Calculated properties

| formula | symmetry | system | theory | remark | calculated smallest direct gap [eV] | experimental value |
|---|---|---|---|---|---|---|
| (11-20)-oriented trigonal ordered Ge0.75Si0.25 surface | P3m1, no. 156 | 6.0 Å layer with hydrogen surface passivation | DFT (PBE) | - | 2.214 | - |
| (110)-oriented gallium antimonide surface | - | 4.4-Å-thick slab | DFT-LDA | - | 1.348 | bulk GaSb (zincblende, F-43m): band gap 0.75 eV (300 K, direct) |
| InGaS2 | R3m | sheet, 1 layer | HSE06 hybrid DFT | - | 3.078 | - |
| (11-20)-oriented rhombohedral strontium subnitride surface | R-3m, no. 166 | 7.6-Å-thick slab | DFT (PBEsol) | doubtful: the gap is so narrow that the bands may be crossed or inverted | 0.172 | - |
| In2SeS | R3m | - | RPBE+D3 | - | 0.662 | - |
| rhombohedral Bi1 Sb1 Te3 | R3m, no. 160 | two-dimensional crystal, 3-layer slab | r2SCAN+rVV10 | - | 0.466 | - |
| Li2GeO3 | Cmc21 | - | RPBE | - | 4.037 | optical gap 6.0 eV |
| (001)-oriented monoclinic yttrium niobate surface | P2/c, no. 13 | 7.9-Å-thick slab | HSE06@PBE | - | 5.711 | bulk YNbO4 (C2/c): band gap 4.4 eV (transmittance) |
| monoclinic ordered W0.5Mo0.5S2 | Cm, no. 8 | two-dimensional crystal, 2-layer slab | r2SCAN+rVV10 | - | 1.819 | bulk W0.5Mo0.5S2 (alloy, P63/mmc): smallest direct gap 1.92 eV (80 K, reflectance) |
| wurtzite zinc(II) selenide | P63mc, no. 186 | - | DFT-LDA | - | 1.254 | band gap 2.83 eV (wurtzite) |
| (11-20)-oriented trigonal As2 Ca1 Cd2 surface | P-3m1, no. 164 | 6.7-Å-thick slab | PBE0@PBE | - | 1.341 | - |
| ordered In0.5Al0.5N | - | thin film exposing the (010) face, thickness: approx. 12 Å, indexing: ordered cell, substitution: Sc for outermost In | DFT (PBE) | - | 1.241 | - |
| Na2LiGaAs2 | Cmce | (110) surface, 13.9 Å film | PBE+D3(BJ) | - | 0.763 | - |
| (11-20)-oriented beta-sodium disulfide surface | - | 8.9-Å-thick slab | r2SCAN meta-GGA | - | 1.799 | - |
| (11-20)-oriented trigonal LN surface | - | 10.4-Å-thick slab | DFT (PBE) | - | 3.162 | bulk LiNbO3 (R3c): smallest direct gap 4.3 eV (single crystal, 298 K, direct transition) |
| CdHgZnTe3 | Imm2 | (100) surface, 9.0 Å film | DFT (PBE) | - | 1.166 | - |